Task: estimate the GGA-PBEsol result for GeSiO4 (space group P321).
Answer: cell volume per atom 16.8 Å3/atom

Task: estimate the LDA result for Hf3Nb3CrN7 (space group Cm, No. 8) ((010)-plane biaxial strain: -0.75%).
Answer: cell volume per atom 10.4 Å3/atom

Q: What does LDA give for Mg2Y (space group P63/mmc)?
A: The cell volume per atom is 24.7 Å3/atom.

Task: estimate the GGA-PBEsol result for HfMoN2 (space group P-3m1, No. 164) (ordered P-3m1 structure with 8% unlike-atom pairs).
Answer: cell volume per atom 10.7 Å3/atom

Task: estimate the r²SCAN result for InGaAlP3 (space group Cm).
Answer: cell volume per atom 22.0 Å3/atom

Experiment gives unstrained BN (P63/mmc) a volume of 9.04 Å³/atom (diffraction).
Q: What does rev-vdW-DF2 give for h-BN (space group P63/mmc) (+0.75% uniaxial strain along [0001])?
A: The cell volume per atom is 9.0 Å3/atom.

Task: estimate the PBE+D3(BJ) result for Pt2SSe3 (space group P2/m, No. 10) (under uniaxial strain of -1.5% in the [010] direction).
Answer: cell volume per atom 19.1 Å3/atom

Task: estimate the PET-OMAD-S (machine-learned potential) result for Mg2GeSiN4 (space group Pc, No. 7) (under uniaxial strain of +2% in the [100] direction).
Answer: cell volume per atom 11.4 Å3/atom

Experimentally, unstrained Cs2O (R-3m) has a volume of 33.10 Å³/atom (diffraction).
Q: What does revPBE+D3(BJ) give for anti-CdCl2-type Cs2O (space group R-3m, No. 166) ((0001)-plane biaxial strain: -2.25%)?
A: The cell volume per atom is 33.1 Å3/atom.

Task: estimate the GGA-PBEsol result for Ga2AlSbAs2 (space group Imm2, No. 44).
Answer: cell volume per atom 24.8 Å3/atom

As measured, unstrained GaAs (F-43m) has a volume of 22.59 Å³/atom (diffraction).
Q: What does bond-order (force field) give for GaAs ((110)-plane biaxial strain: +1%)?
A: The cell volume per atom is 23.0 Å3/atom.

Q: What does GGA-PBE give for AgCu3O2 (space group R-3m, No. 166) (pressure: 16 GPa)?
A: The cell volume per atom is 12.7 Å3/atom.

Task: estimate the MACE-MPA-0 (machine-learned potential) result for HfW3Mo2N6 (space group P-3m1, No. 164) ((0001)-plane biaxial strain: -2%).
Answer: cell volume per atom 10.0 Å3/atom

Task: estimate the rigid-ion Morse (force field) result for SnSi2O6 (space group C222, No. 21).
Answer: cell volume per atom 16.8 Å3/atom

Task: estimate the PBE+D4 result for MgZnO2 (space group Cmmm) (started as Cmmm (form 1)).
Answer: cell volume per atom 12.7 Å3/atom

Task: estimate the LAK result for MgZnSe2 (space group P-4m2, No. 115) ((100)-plane biaxial strain: +0.5%).
Answer: cell volume per atom 25.3 Å3/atom

Q: What does PBE+D3(BJ) give for PbSrGe2O6 (space group P4/mmm, No. 123)?
A: The cell volume per atom is 11.7 Å3/atom.

Task: estimate the LDA result for Ti6AlSiC4 (space group P-6m2, No. 187).
Answer: cell volume per atom 11.8 Å3/atom

Task: estimate the WC result for Mg3ZnO4 (space group Pmmm, No. 47) (under uniaxial strain of -2% in the [100] direction).
Answer: cell volume per atom 9.4 Å3/atom

Task: estimate the GGA-PBEsol result for Sn4SSe3 (space group P4/mmm, No. 123).
Answer: cell volume per atom 25.6 Å3/atom

Task: estimate the GGA-PBEsol result for YSc3InN5 (space group Cm, No. 8) ((010)-plane biaxial strain: -1%).
Answer: cell volume per atom 11.9 Å3/atom

Q: What does r²SCAN give for PtCo3GeSi3 (space group Pm, No. 6) ((001)-plane biaxial strain: +1.2%)?
A: The cell volume per atom is 12.9 Å3/atom.

Experiment gives BaGe (Cmcm) a volume of 32.45 Å³/atom (diffraction).
Task: estimate the PET-OMAD-S (machine-learned potential) result for BaGe (space group P63/mmc, No. 194) (wurtzite input cell).
Answer: cell volume per atom 45.9 Å3/atom

Task: estimate the GFN1-xTB (tight binding) result for B2NP (space group P-6m2, No. 187) (remark: doubtful: it relaxed to a cell whose proportions differ from the given one's by over 8%).
Answer: cell volume per atom 11.7 Å3/atom